Calculations on a thin (100)-oriented layer of MgGeO₃ (thickness ≈ 11 Å, indices referred to the ordered cell) with DFT (PBE) yield a valence band maximum below the vacuum level of 6.5 eV.
With DFT (PBEsol), we obtain for the (100) face of SnGeSi₄ (space group Imm2) (slab thickness 6.0 Å, H-passivated) a valence band maximum below the vacuum level of 4.5 eV.
Calculations on a (010) film of ScIn2AlN4 (about 8 Å thick (on the ordered crystal's own axes), with As for the outermost N) with DFT (PBEsol) yield a valence band maximum below the vacuum level of 5.5 eV.
With DFT (PBEsol), we obtain for the (010) face of Ta₂O₅ (space group Pmmn) (19.5 Å slab) a valence band maximum below the vacuum level of 5.6 eV.
With DFT (PBEsol), we obtain for the (11-20) surface of Sn2SeTe (space group R-3m) (8.6 Å film) a valence band maximum below the vacuum level of 4.5 eV.
With DFT (PBE), we obtain for the (001) face of monoclinic ZrO₂ (space group P2₁/c) (5.3 Å slab) a valence band maximum below the vacuum level of 7.0 eV.
Calculations on the (110) face of GaB₂As₃ (space group Cmc2₁) (5.4 Å slab) with DFT (PBEsol) yield a valence band maximum below the vacuum level of 5.2 eV.
Calculations on the (110) surface of InAlN2 (space group I-42d) (8.3 Å film) with PBE0@PBE yield a valence band maximum below the vacuum level of 6.5 eV.
Calculations on a two-dimensional crystal of NbSeSBr₂ (space group P-1) (1 monolayer) with HSE06@PBE yield a valence band maximum below the vacuum level of 5.6 eV.
Calculations on the (11-20) face of InGaS₃ (space group R3c) (12.7 Å slab) with HSE06@PBE yield a valence band maximum below the vacuum level of 7.3 eV.
With DFT (PBE), we obtain for the (010) face of Pb₂Bi₂Te₅ (space group Cm) (6.3 Å slab) a valence band maximum below the vacuum level of 4.2 eV.
With HSE06@PBE, we obtain for a (100) film of InGa2P2As (about 8 Å thick (on the ordered crystal's own axes), with Sb for the outermost As) a valence band maximum below the vacuum level of 5.3 eV.
Calculations on the (110) face of Li₂ClF (space group P4/mmm) (7.1 Å slab) with AM05 yield a valence band maximum below the vacuum level of 7.1 eV.
With BLYP, we obtain for the (100) face of K₂PtH₄ (space group I4/mmm) (14.2 Å slab) a valence band maximum below the vacuum level of 4.7 eV.
With HSE06@PBE, we obtain for the (11-20) face of NaLaOSe (space group R3m) (10.0 Å slab) a valence band maximum below the vacuum level of 4.8 eV.
Calculations on the (100) face of rutile TiO₂ (space group P4₂/mnm) (4.6 Å slab) with DFT (PBEsol) yield a valence band maximum below the vacuum level of 8.0 eV. As measured, TiO2 (P42/mnm) has an ionisation energy of 7.36 eV (single crystal, (001) face, photoelectron spectroscopy).
Calculations on the (100) face of Sr₂MgB₂O₆ (space group C2/m) (11.8 Å slab) with r2SCAN meta-GGA yield a valence band maximum below the vacuum level of 4.6 eV.
Calculations on a two-dimensional crystal of BiSb₃S₃Te₃ (space group Cm) (2 monolayers) with HSE06@PBE (remark: doubtful: the step to a band edge, which was taken from another method's bands, may not hold here) yield a valence band maximum below the vacuum level of 5.9 eV.
With PBEsol+D3(BJ), we obtain for the (11-20) face of CdZnSSe (space group P3m1) (6.2 Å slab) a valence band maximum below the vacuum level of 6.0 eV.
With DFT (PBEsol), we obtain for the (11-20) surface of MgZnSe2 (space group R3m) (12.2 Å film) a valence band maximum below the vacuum level of 5.9 eV.
With HSE06 hybrid DFT, we obtain for the (010) face of Sr₃P₄ (space group Fdd2) (4.3 Å slab) a valence band maximum below the vacuum level of 3.6 eV.
With DFT (PBE), we obtain for the (11-20) face of Cd₂SeTe (space group P3m1) (6.8 Å slab) a valence band maximum below the vacuum level of 5.6 eV.
Calculations on a two-dimensional crystal of 3R-MoS₂ (2 monolayers) with vdW-DF2 yield a valence band maximum below the vacuum level of 5.8 eV. When MoS2 (2H monolayer, P63/mmc) is measured, the ionisation energy is 6.02 eV (monolayer, UPS).
With DFT-LDA, we obtain for the (10-10) face of PbSi₅C₆ (space group P31m) (9.6 Å slab) a valence band maximum below the vacuum level of 6.1 eV.
With DFT (PBE), we obtain for the (100) face of NaAg₄Br₅ (space group C2/m) (12.0 Å slab) a valence band maximum below the vacuum level of 6.1 eV.
With DFT (PBE), we obtain for the (11-20) face of YLuO₃ (space group P3m1) (5.5 Å slab) a valence band maximum below the vacuum level of 3.9 eV.
With HSE06@PBE, we obtain for a two-dimensional crystal of BP a valence band maximum below the vacuum level of 5.3 eV.
Calculations on the (11-20) surface of wurtzite InN (space group P63mc) (3.6 Å film) with r2SCAN meta-GGA yield a valence band maximum below the vacuum level of 5.6 eV.
Calculations on the (11-20) face of GeSi₂ (space group P3m1) (slab thickness 7.8 Å, H-passivated) with HSEsol yield a valence band maximum below the vacuum level of 5.1 eV.
Calculations on a two-dimensional crystal of Hf₂ZrS₄Se₂ (space group C2/m) (1 monolayer) with PBE+D3(BJ) yield a valence band maximum below the vacuum level of 5.9 eV.
Calculations on a sheet of 4H-SnS2 (space group P63mc) (2 layers) with TPSS yield a valence band maximum below the vacuum level of 6.8 eV. As measured, SnS2 (P-3m1) has an ionisation energy of 6.44 eV (single crystal, 300 K, slight surface contamination, possible band bending, XPS).
Calculations on the (10-10) face of GaVC₂ (space group P6₃mc) (11.4 Å slab) with optB88-vdW yield a valence band maximum below the vacuum level of 4.0 eV.